Computed values

* MgCdZn2S4 in P3m1, -1.5% uniaxial strain along [11-20]: SevenNet-l3i5 (machine-learned potential) V/N 22.3 Å^3/atom
* Cr3Nb3C4 in P-3m1, at 5 GPa: PET-OMat-S (machine-learned potential) V/N 11.5 Å^3/atom
* SnCd$_{2}$Te$_{3}$ in I4/mmm, tetragonal: DFT (LDA) E$_{form}$ -0.24 eV per atom
* RbKTiCl$_{6}$ in F$\bar{4}$3m, cubic, uniaxially strained by +1% along [001]: GW (G0W0 from PBEsol) theoretical band-gap energy 4.67 eV
* W$_{2}$MoN$_{3}$ in Amm2, orthorhombic: optB86b-vdW density of electronic states g(E) within roughly 0.4 eV on either side of the Fermi level 0.535 states/eV per atom
* 1T-HfSe2 in P-3m1, -0.5% biaxial strain in the (0001) plane: PET-OMat-S+D3(BJ) (machine-learned potential) lowest zone-center optical phonon frequency (negative if imaginary) 87.55 1/cm
* WVO4 in Cmmm, spins alternating (110) planes: vdW-DF2 V/N 11.4 Å^3/atom
* MgSnN2 in R3m: revPBE+D3(BJ) V/N 14.3 Å^3/atom
* Sn$_{3}$Si$_{2}$Ge$_{5}$ in R3m, rhombohedral, uniaxially strained by +1.6% along [0001]: revPBE+D3(BJ) density of electronic states g(E) within roughly 0.2 eV on either side of the Fermi level 0.067 states/eV per atom
* Cs2RbI3 in I4/mmm: HSE06@PBE theoretical band-gap energy 4.86 eV
* vacancy-ordered double perovskite cesium zirconium iodide: DFT (PBEsol) lowest zone-center optical phonon frequency (negative if imaginary) 12.89 1/cm, mean clamped-ion dielectric constant 4.797, long-wavelength index of refraction (isotropic average) 2.190, optical birefringence (extraordinary minus ordinary) 0.000
* Ga4TeSeS2 in P3m1, #156, ε_biax = +0.8% in the (0001) plane: PBE+D3(BJ) (remark: doubtful: the gap is so narrow that the bands may be inverted) hole eff. mass (directional harmonic avg.) 0.250 mₑ
* AlB$_{2}$N$_{3}$ in Amm2, orthorhombic, 3 GPa: rev-vdW-DF2 lattice parameter along the a axis 5.954 Å, cell parameter along the b axis 2.666 Å, c 14.36 Å, mass density 2.641 g cm⁻³, mean nearest-neighbour (NN) spacing 1.492 Å, shortest center-to-vertex distance in the Al coordination polyhedron 1.722 Å
* Sb$_{4}$O$_{5}$S$_{5}$ in P$\bar{1}$, triclinic: SevenNet-0 (machine-learned potential) E$_{form}$ -0.39 eV per atom
* MnZnTe2 in Cm: MACE-MPA-0 (machine-learned potential) V/N 31.4 Å^3/atom
* Sb$_{4}$GaVS$_{10}$ in Cm, monoclinic: PET-MAD-S 1.6 (machine-learned potential) V/N 24.9 Å^3/atom
* Sn$_{3}$Sb$_{4}$ in P6$_{3}$/m, hexagonal: DFT (PBE) V/N 40.0 Å^3/atom
* HfZr$_{2}$VSe$_{8}$ in R3m, rhombohedral, 4 GPa: optB86b-vdW net spin moment 0.15 μB per atom
* In8P3As5 in Pm, Pm order with 54% unlike pairs: GFN1-xTB (tight binding) configurational energy relative to the ordered Pm structure containing 46% unlike pairs -2.346 meV per atom
* ZrSi$_{3}$O$_{8}$ in C2/m, monoclinic: DFT (r2SCAN) theoretical direct gap E$_{g}$,dir 3.630 eV
* Sr$_{3}$NbHf$_{2}$O$_{9}$ in P4/mmm, tetragonal: DFT (PBE) mass density 6.811 g cm⁻³, mean nearest-neighbour (NN) spacing 2.221 Å, lattice parameter along the a axis 4.109 Å, c 12.37 Å, average of the 6 shortest interatomic distances from the Hf site 2.062 Å
* Hg3ZnTe4 in P-4m2, +1.2% biaxial strain in the (001) plane: DFT (LDA) V/N 32.1 Å^3/atom
* Ti$_{3}$TaO$_{8}$ in Immm, orthorhombic: SevenNet-l3i5 (machine-learned potential) V/N 11.1 Å^3/atom
* Sr$_{2}$ZrTiO$_{6}$ in P4mm, tetragonal: DFT (LDA) (remark: doubtful: it includes the strain energy of another functional's geometry) E$_{form}$ -3.59 eV per atom
* PdNi in R$\bar{3}$m, rhombohedral, initially CuPt-type: DFT (LDA) density of electronic states g(E) within roughly 0.2 eV on either side of the Fermi level 1.750 states/eV per atom, average electron speed at the Fermi level 2.772 10⁵ m/s, spin polarisation in the vicinity of the Fermi level -75.00 %, maximum local spin moment 0.804 μ_B
* wurtzite boron nitride, (0001) biaxial strain, ε = -0.75%: DFT (PBE) (remark: without LO-TO splitting) highest phonon wavenumber at q = 0 (without LO–TO splitting) 1121 1/cm; vs experiment: unstrained BN (hexagonal, AA' stacking, P63/mmc): highest zone-centre phonon 1367 cm⁻¹ (infrared spectroscopy)
* NaLi$_{2}$V$_{6}$O$_{12}$ in P$\bar{3}$, trigonal: DFT (r2SCAN) net spin moment 0.43 μB per atom
* CuPt-ordered Ga2SbAs in R3m: DFT (PBE) mass density 5.183 g cm⁻³, mean nearest-neighbour (NN) spacing 2.544 Å, lattice parameter along the a axis 4.238 Å, c 20.77 Å, average of the 4 shortest interatomic distances from the Sb site 2.647 Å
* GeSiAs$_{2}$Cl$_{2}$ in C2, monoclinic, (001) biaxial strain, ε = +1.5%: PBE+D3(BJ) lattice parameter along the a axis 7.934 Å, cell parameter along the b axis 11.21 Å, c 5.148 Å, mass density 2.990 g cm⁻³, mean nearest-neighbour (NN) spacing 2.180 Å, shortest center-to-vertex distance in the Cl coordination polyhedron 2.093 Å
* Mg$_{2}$SSe in P$\bar{4}$m2, tetragonal, uniaxially strained by +1% along [110]: DFT (PBEsol) (remark: without LO-TO splitting) highest phonon wavenumber at q = 0 (without LO–TO splitting) 324 1/cm
* WMoS2Se2 in P-6m2, +1.5% biaxial strain in the (0001) plane: hybrid DFT (HSE06) theoretical direct gap E$_{g}$,dir 0.705 eV; vs experiment: WMoS2Se2 (alloy, P63/mmc): optical gap 1.74 eV (nanostructure, UV-Vis absorbance)
* VMo2S3Se3 in P3m1: PBE+D3(BJ) net spin moment 0.08 μB per atom